Crystal, Symmetry, Case, experiment, Method, V/N [Å³ per atom]
AlN2Pb2Zr4, P6_3/mmc, -, -, r2SCAN, 19.6
B2CPa, Cmmm, -, -, r2SCAN, 11.4
MnNi13O14, P-1, -, -, r2SCAN+U, 9.3
SnGe2, I41/amd, -, -, r2SCAN, 26.8
O48Sn16TeTi7, Cmmm, -, -, HSEsol, 11.4
tin(II) sulfide, P-4, without spin polarization, SnS (Pnma): volume 24.31 Å³/atom (diffraction), r2SCAN+rVV10, 25.6
Bi3Cu9Sn8, R-3m, -, -, r2SCAN+rVV10, 20.1
Fe8O14Ti, R3, -, -, r2SCAN+U, 10.3